Computed values

[LDA] AuCuRb2C4 in P4/mmm: volume = 23.1 Å³ per atom
[HSE12s] GeSi7C2 in Imm2: volume = 15.6 Å³ per atom
[GGA-PBEsol] U2O2Cl5 in Cmmm: volume = 25.8 Å³ per atom
[MACE-MPA-0 (machine-learned potential)] Pt7AuSn in Imm2: volume = 16.4 Å³ per atom
[LDA] chalcopyrite copper indium sulfide, P = 6 GPa: volume = 19.0 Å³ per atom; vs experiment: CuInS2 (I-42d) at ambient pressure: volume 21.20 Å³/atom (diffraction)
[PET-MAD-S 1.6 (machine-learned potential)] PbIn2SnO6 in R-3, at 3 GPa: volume = 15.4 Å³ per atom
[r²SCAN] NiPt6CoMn in Fmm2: volume = 14.3 Å³ per atom
[PET-MAD-S 1.6 (machine-learned potential)] Tl2GeSe3 in P-1: volume = 30.4 Å³ per atom
[GGA-PBEsol] Zn4O3Te in I-42m: volume = 14.8 Å³ per atom
[r²SCAN] Os4Sr2GeP3 in Amm2: volume = 18.5 Å³ per atom
[vdW-DF2] Al2Ga4PSb5 in P3m1, +0.75% strain applied along the [1-100] axis: volume = 30.9 Å³ per atom
[r²SCAN] CoRu3W4 in I4/mmm: volume = 14.3 Å³ per atom
[r²SCAN] Ta2MoO8 in Cmm2: volume = 13.9 Å³ per atom
[r²SCAN+D3(BJ)] C7H4NiO2S7 in C2/c, P = 1 GPa: volume = 14.0 Å³ per atom; vs experiment: C7H4NiO2S7 (C2/c) at ambient pressure: volume 15.38 Å³/atom (diffraction)
[r²SCAN] CrCo2Sn in Fm-3m: volume = 13.2 Å³ per atom
[SOGGA11] Al6PtNiRh4 in C2/m: volume = 13.6 Å³ per atom
[r²SCAN] GaAg5Mn2 in P2/m: volume = 16.8 Å³ per atom
[GGA-PBEsol] InCd2NaS4 in Fmm2: volume = 25.4 Å³ per atom
[EAM (force field)] Al8Au in I4/mmm, under biaxial strain of +0.75% in the (100) plane: volume = 16.9 Å³ per atom
[r²SCAN+D3(BJ)] CH3F2NOS in P-1, at 2 GPa: volume = 9.8 Å³ per atom
[rVV10+SOC] SrGe2Te3 in P-3m1: volume = 31.6 Å³ per atom
[LDA] BSe in P63/mmc: volume = 12.7 Å³ per atom
[PBEsol+D3] C3BrN in P2_1/m: volume = 17.0 Å³ per atom
[GGA-PBEsol] La2CuN3 in Immm, -1.2% biaxial strain in the (100) plane: volume = 14.4 Å³ per atom
[GGA-PBEsol] ordered Ti0.75Zr0.25C in Cmmm: volume = 10.6 Å³ per atom
[MS1] Al5Cu2Ni2Co in P4mm: volume = 12.1 Å³ per atom
[GGA-PBEsol] MoRuCo4 in F-43m: volume = 11.6 Å³ per atom
[GGA-PBEsol] Cu2RuFeO8 in I-4: volume = 11.4 Å³ per atom
[r²SCAN] V3Se in I-42m, +3% uniaxial strain along [001]: volume = 13.8 Å³ per atom
[r²SCAN] L10 RhV, P = 6 GPa: volume = 13.1 Å³ per atom; vs experiment: RhV (P4/mmm) at ambient pressure: volume 13.58 Å³/atom (diffraction)
[B3LYP] Ca2BO3F in R-3c: volume = 22.4 Å³ per atom
[BEEF-vdW] HfAlN in P4/nmm: volume = 13.5 Å³ per atom